strontium metavanadate (#12)
functional: r2SCAN+rVV10
static permittivity: 12.3

LiRbF2 (#122)
functional: r²SCAN
volume: 15.2 Å³/atom
experimental value: LiRbF2 (C2/c): volume = 15.92 Å³/atom (diffraction)

Na2KHS2 (#186)
functional: r²SCAN
density: 1.79 g/cm³
energy above competing phases: 47 meV/atom
cohesive energy: 2.92 eV/atom

Pm2GeBr2 (#166)
functional: r²SCAN
remark: 4f levels left out
peak power factor with electrons at 600 K for 10 fs along the best axis: 72.7 μW/(cm K²)
conductivity mass with 10²⁰ electrons per cm³ at 600 K: 0.36 mₑ
complexity factor with 10²⁰ electrons per cm³ at 600 K: 7.8
complexity factor with 10²⁰ holes per cm³ at 600 K: 1.9
ratio of the best axis's power factor to that of a mix of grains, with electrons: 1.50

AuSrSb (#194)
functional: r²SCAN
energy of formation: -1.02 eV/atom

CdMoTi2 (#123)
functional: anisotropic Eliashberg theory in PBEsol
superconducting temperature by anisotropic Eliashberg theory: 1.3 K

tungstic oxide (#173)
functional: r²SCAN
net moment: 0.00 μB/atom

CaPd2As2 (P4/mmm)
functional: PBEsol, harmonic
lowest optical phonon at Γ (negative if imaginary) by PBEsol: 91 cm⁻¹
highest phonon at Γ without the LO shift by PBEsol: 232 cm⁻¹
lowest phonon among the waves that double the cell (negative if imaginary) by PBEsol: -45 cm⁻¹
most imaginary phonon (negative, or 0 if there is none) by PBEsol: -45 cm⁻¹
top of the phonon spectrum by PBEsol: 254 cm⁻¹

beta-gallium monosulfide (#194)
functional: r²SCAN
theoretical least direct gap: 2.33 eV
experimental value: smallest direct gap = 2.8 eV (298 K, approximate one-photon absorption edge)

strontium metagermanate (#2)
functional: r2SCAN+rVV10
net moment: 0.00 μB/atom

lead carbodiimide (#62)
functional: r2SCAN+rVV10
density-of-states mass of the electrons: 0.89 mₑ
electron mass in the lightest direction: 0.45 mₑ
electron mass in the heaviest direction: 0.65 mₑ
electrons' distance to the next band at their edge: 0.00 eV
density-of-states mass of the holes: 4.49 mₑ
hole mass in the lightest direction: 0.44 mₑ

froodite (Bi2Pd)
functional: r2SCAN+rVV10, from the optical spectrum
plasma energy of the free electrons: 4.99 eV

Ba2NF (#166)
functional: r2SCAN+rVV10
density: 5.68 g/cm³
energy above competing phases: -17 meV/atom
cohesive energy: 4.56 eV/atom

lithium chlorite (#12)
functional: r2SCAN+rVV10
volume: 14.7 Å³/atom
experimental value: LiClO2 (P42/ncm): volume = 14.35 Å³/atom (293 K, diffraction)

SiICl (C2/m)
functional: r2SCAN+rVV10
net moment: 0.00 μB/atom

ThZrBi (I4/mmm)
functional: r²SCAN
plasma energy in r2SCAN: 2.96 eV
resistivity at 300 K of a square wire 8 nm wide in r2SCAN: 53.7 μΩ cm
phonon-limited resistivity at 77 K by Ziman's formula in r2SCAN: 8.12 μΩ cm
rise of the phonon-limited resistivity with temperature at 300 K in r2SCAN: 0.35 % per K
Drude lifetime of the electrons at 300 K: 13.1 fs
ratio of the highest to the lowest resistivity by direction in r2SCAN: 3.7